{"formula": "tetragonal HfSiO4", "sg": "P-42_1m", "case": "on the lattice of HfTiO4", "xc": "r²SCAN", "calculated bandgap energy [eV]": 3.5, "measured": "unstrained HfSiO4 (amorphous): band gap 6.0 eV"}
{"formula": "monoclinic In3P2As", "sg": "Cc", "case": "-0.5% uniaxial strain along [001]", "xc": "PBE0@PBE", "calculated bandgap energy [eV]": 1.6}
{"formula": "alpha-GaN", "xc": "LDA", "calculated bandgap energy [eV]": 1.9, "measured": "band gap 3.5 eV (hexagonal, 0 K)"}
{"formula": "WTe2", "case": "2D form, +2% biaxial strain in its plane", "xc": "PBEsol", "calculated bandgap energy [eV]": 1.0}
{"formula": "tetragonal Sn2AlTaO6", "sg": "P4/mmm", "xc": "LDA", "calculated bandgap energy [eV]": 1.0}
{"formula": "Cu2IrAg", "sg": "C2/m", "xc": "PBE", "calculated bandgap energy [eV]": 0.0}
{"formula": "trigonal ordered MoS0.5Se1.5", "sg": "P3m1", "case": "+2.4% uniaxial strain along [0001]", "xc": "PBEsol", "calculated bandgap energy [eV]": 0.6}
{"formula": "MoSSe", "case": "2D form, +1% biaxial strain in its plane", "xc": "rSCAN", "calculated bandgap energy [eV]": 1.3}
{"formula": "monoclinic Cs6ZnSnSe6", "sg": "Cm", "xc": "PBE0@PBE", "calculated bandgap energy [eV]": 3.2}
{"formula": "CdZn4S5", "sg": "P3m1", "case": "+1% biaxial strain in the (0001) plane", "xc": "mBJ", "calculated bandgap energy [eV]": 2.9, "measured": "CdZn4S5 (alloy, F-43m): band gap 3.25 eV (film, 190 nm, optical absorption)"}
{"formula": "BaPbSn2O6", "sg": "P4/mmm", "case": "on the lattice of BaPbTi2O6", "xc": "r2SCAN0", "calculated bandgap energy [eV]": 5.1}
{"formula": "orthorhombic La3Sn4", "sg": "Cmcm", "xc": "PBE", "calculated bandgap energy [eV]": 0.0}
{"formula": "cubic LaAl2", "sg": "Fd-3m", "case": "on the lattice of CaAl2", "xc": "r²SCAN", "calculated bandgap energy [eV]": 0.0, "measured": "unstrained LaAl2 (Fd-3m): band gap 0 eV (a metal, no gap)"}
{"formula": "trigonal CoPtPd", "sg": "P3m1", "xc": "r²SCAN", "calculated bandgap energy [eV]": 0.0}
{"formula": "rhombohedral ordered Al1.5Ga0.5O3", "sg": "R-3", "case": "+2% biaxial strain in the (0001) plane, other dimensions held", "xc": "HSE06@PBE", "calculated bandgap energy [eV]": 6.1, "measured": "Al1.5Ga0.5O3 (alloy, R-3c): band gap 7.88 eV (film, XPS energy-loss onset)"}
{"formula": "trigonal ordered Mg0.5Zn0.5O", "sg": "P3m1", "xc": "GW (G₀W₀@LDA)", "calculated bandgap energy [eV]": 3.7, "measured": "Mg0.5Zn0.5O (alloy): band gap 4.5 eV (film, metastable solid solution)"}
{"formula": "monoclinic ordered PbGe0.5Si2.5", "sg": "Cm", "case": "on the lattice of Sn2GeSi5", "xc": "r²SCAN", "calculated bandgap energy [eV]": 0.0}
{"formula": "tetragonal LiFeP", "sg": "P4/nmm", "xc": "BLYP", "calculated bandgap energy [eV]": 0.0}
{"formula": "GeSc2Se4", "case": "2D form, -0.75% biaxial strain in its plane", "xc": "vdW-DF-C09", "calculated bandgap energy [eV]": 0.2}
{"formula": "rhombohedral HfSi5N8", "sg": "R-3m", "xc": "WC", "calculated bandgap energy [eV]": 1.8}
{"formula": "3R-MoS2", "sg": "R3m", "xc": "PBE+D3(BJ)", "calculated bandgap energy [eV]": 0.7}
{"formula": "Ni2AlAs", "sg": "Pmc21", "xc": "PBEsol", "calculated bandgap energy [eV]": 0.0}
{"formula": "trigonal SnSeTe", "sg": "P3m1", "case": "-0.75% uniaxial strain along [1-100]", "xc": "PBE+D3(BJ)", "calculated bandgap energy [eV]": 0.0}
{"formula": "cubic ordered Hf0.25Zr0.75S2", "sg": "P-43m", "xc": "HSE06@PBE", "calculated bandgap energy [eV]": 2.1}
{"formula": "monoclinic GaSbTe3", "sg": "Cc", "xc": "PBE0", "calculated bandgap energy [eV]": 1.8}
{"formula": "AlBN2", "sg": "P3m1", "case": "-4.5% biaxial strain in the (0001) plane", "xc": "GW (G₀W₀@PBEsol)", "calculated bandgap energy [eV]": 4.6}
{"formula": "tetragonal WSe3", "sg": "P-42_1m", "xc": "HSE03", "calculated bandgap energy [eV]": 0.0}
{"formula": "zinc-blende GaP", "sg": "F-43m", "case": "at 4 GPa", "xc": "PBE", "calculated bandgap energy [eV]": 1.6, "measured": "GaP (sphalerite, F-43m) at ambient pressure: band gap 2.24 eV (298 K)"}
{"formula": "monoclinic CuSbSe2", "sg": "P2_1/m", "xc": "rev-vdW-DF2", "calculated bandgap energy [eV]": 0.0, "measured": "CuSbSe2 (Pnma): optical gap 1.04 eV (taken as an indirect gap, at an unstated temperature, by diffuse reflectance, on a powder)"}
{"formula": "orthorhombic Ti2N2O", "sg": "Cmc2_1", "case": "-4.5% uniaxial strain along [100]", "xc": "HSEsol", "calculated bandgap energy [eV]": 3.1}
{"formula": "ZrBeSi", "sg": "P63/mmc", "case": "+0.75% biaxial strain in the (10-10) plane", "xc": "HSE06", "calculated bandgap energy [eV]": 0.0}
{"formula": "cubic SrTiO3", "sg": "Pm-3m", "case": "-0.75% biaxial strain in the (111) plane", "xc": "GW (G₀W₀@PBE)", "calculated bandgap energy [eV]": 3.3, "measured": "unstrained SrTiO3 (perovskite, Pm-3m): band gap 3.27 eV"}